Simulation summary

[r2SCAN] HgCu [P4/nmm], (101) face: E_vac − EF = 4.11 eV
[r2SCANh] In2HgSe4 [Fd-3m]: computed direct band gap = 0.71 eV, density = 6.64 g cm⁻³, ΔE vs. competing phases = 24 meV/atom [experiment: In2HgSe4 (tetragonal, I-4): density 6.331 g/cm³ (from X-ray lattice parameters); In2HgSe4 (I-4): band gap 1.58 eV (experimental column of Table 2)]
[r2SCAN] NiLaO3 [Pbcm]: modulus of elasticity in shear = 53 GPa, Young's modulus E = 141 GPa
[r2SCAN] NaLiSiB3 [R-3m]: formation enthalpy = -0.18 eV atom⁻¹
[r2SCAN+rVV10] Sr5CsN10 [P4/mmm]: surface energy weighted by Wulff facet area fractions = 0.31 J/m2, proportion of the equilibrium particle surface occupied by the dominant facet type = 57 %, equilibrium morphology flatness = 2.67, crystal elongation from the Wulff construction = 1, energy of formation for a particle 5 nanometres in size = -0.582 eV atom⁻¹
[r2SCAN+rVV10] Sc2KO2N [P-3m1], (01-12) face: ionisation energy = 3.55 eV
[r2SCAN] Ga3IrTa6 [Amm2]: formation enthalpy = -0.30 eV atom⁻¹
[r2SCANh] InSbSe [P3m1], elements: metals: energy cost of the most favourable interchange of two atoms of different species = 2.78 eV
[r2SCAN] TaHfSr2O6 [P21/c]: modulus of elasticity in shear = 78 GPa, Young's modulus E = 204 GPa
[r2SCAN, of the electrons alone, at long wavelengths] TaGaBa2O6 [Fm-3m]: refractive index = 2.120, double refraction = 0.000
[HSE06+D3] Cd5S5H2BrCl [Cm]: magnetization M = 0.00 μB per atom
[r2SCAN+U] Os2Ni37O40 [P1]: highest magnetic moment on any atom = 1.66 Bohr magnetons, ferromagnetic stabilization energy relative to the lowest competing magnetic order = -96 meV per magnetic atom
[r2SCAN] hP6-WB2, (10-10) face: E_surf = 3.32 J/m2
[PBEsol] Nb2Na2As2O [I4/mmm]: modulus of elasticity in shear = 45 GPa, Young's modulus E = 113 GPa
[r2SCAN] CuGeP14 [P-1]: modulus of elasticity in shear = 14 GPa, Young's modulus E = 35 GPa
[r2SCAN] rock-salt BaO [Fm-3m] (remark: without LO-TO splitting): highest phonon wavenumber at q = 0 (without LO–TO splitting) = 103 cm⁻¹ [experiment: highest zone-centre phonon 146 cm⁻¹ (infrared TO mode)]
[r2SCAN+rVV10] CdCaS2 [R-3m], (10-17) face: E_surf = 0.75 J/m2
[r2SCAN+rVV10] InTlSe2 [I-42d], (100) face (remark: perhaps lowered by a distortion): E_surf = 0.44 J/m2
[r2SCAN] Cr3ZnN [P-4m2]: bulk modulus B0 = 129 GPa
[r2SCAN] CuPt2Sr3 [Pnma]: energy cost of the most favourable interchange of two atoms of different species = 0.49 eV
[r2SCANh] TlSr7Ag8SiO32As7 [Cm]: computed band gap = 2.35 eV
[r2SCAN] Sn2IrGe [P21/c]: atomic volume = 21.0 Å^3/atom
[the study of a defect (r2SCAN+rVV10, against HSE06's band edges)] C3S2 [Cmce], interstitial H: defect formation energy E_f (EF at midgap, most favorable chemical potentials) = 1.56 eV
[r2SCAN] Cu2Co2Te5Se [Pmmn], (001) surface: E_vac − EF = 4.17 eV
[r2SCAN] MgScSbTe [P4/mmm], H interstitial (H_i): single-atom hydrogen binding energy in the host = -1.05 eV, V(host + one H atom) − V(host) = 2.2 Å^3
[HSE06+D3] W2HgTe4 [R-3m]: atomic volume = 24.0 Å^3/atom
[rev-vdW-DF2] PtGe2Te2I2Br2 [P-3m1]: atomic volume = 30.5 Å^3/atom
[r2SCAN] Al2PtIr3Zr2Ba [P4/nmm]: atomic volume = 19.5 Å^3/atom
[r2SCAN] Hf2Tl2O5 [P-1]: bulk modulus B0 = 45 GPa
[r2SCAN+rVV10] Cu8Bi4O4S7 [P2/m], (001) face: E_surf = 0.20 J/m2
[r2SCAN] Mg4CsP3 [P4/mmm]: density = 2.65 g cm⁻³, ΔE vs. competing phases = -4 meV/atom, cohesive energy Ec = 3.02 eV atom⁻¹
[r2SCAN+rVV10] SnRb2Te5 [I4/mcm]: density = 5.28 g cm⁻³, ΔE vs. competing phases = -25 meV/atom, cohesive energy Ec = 2.87 eV atom⁻¹ [experiment: SnRb2Te5 (tetragonal): density 5.31 g/cm³ (X-ray density)]